First-principles data

Q: What does PBEsol give for BiMoN3 (space group #63) (-2% (001) biaxial strain)?
A: The volume is 13.8 A^3/atom.

Q: What does MACE-MPA-0+D3(BJ) (machine-learned potential) give for MgCd3O4 (space group P-43m)?
A: The volume is 15.3 A^3/atom.

Task: estimate the r2SCAN result for CsN3 (space group #123).
Answer: volume 22.8 A^3/atom

Q: What does HSE12 give for AuZn (space group #51) (remark: doubtful)?
A: The volume is 15.8 A^3/atom.
Experimentally, AuZn (Pm-3m) has a volume of 15.48 Å³/atom (diffraction).

Task: estimate the r²SCAN+D3(BJ) result for Hf4N4At3Br (space group #42).
Answer: volume 24.2 A^3/atom

Task: estimate the LDA result for ZnSiSb2 (space group I-42d).
Answer: volume 26.4 A^3/atom

Q: What does SevenNet-0 (machine-learned potential) give for MgCN2 (space group #166)?
A: The volume is 11.2 A^3/atom.

Task: estimate the HSEsol+SOC result for Hf2V3Pt (space group #166) (uniaxial strain ε = -0.75% along [0001]).
Answer: volume 15.7 A^3/atom

Task: estimate the r2SCAN result for LaInO3 (space group #194) (at 4 gigapascals).
Answer: volume 15.3 A^3/atom
As measured, LaInO3 (Pnma) at ambient pressure has a volume of 13.97 Å³/atom (295 K, diffraction).

Task: estimate the HSE06 result for Co5Al2In (space group I4/mmm) (remark: doubtful).
Answer: volume 13.4 A^3/atom

Q: What does HSE06 give for AlVO4 (space group #216) (-2% (001) biaxial strain)?
A: The volume is 20.5 A^3/atom.

Q: What does PBEsol give for cubic BAs (uniaxial strain ε = -0.8% along [110])?
A: The volume is 13.5 A^3/atom.
Experiment gives unstrained BAs (F-43m) a volume of 13.63 Å³/atom (diffraction).

Task: estimate the PBEsol result for ZnSiBi2 (space group #122).
Answer: volume 30.2 A^3/atom

Task: estimate the PBEsol result for rutile GeO2 (-1.5% (110) biaxial strain).
Answer: volume 9.2 A^3/atom
Experiment gives unstrained GeO2 (P42/mnm) a volume of 9.22 Å³/atom (diffraction).

Q: What does r²SCAN+D3(BJ) give for Y5InN6 (space group #10) (+0.8% (010) biaxial strain)?
A: The volume is 14.4 A^3/atom.

Task: estimate the MACE-MPA-0 (machine-learned potential) result for MoPd5 (space group Cmmm).
Answer: volume 15.3 A^3/atom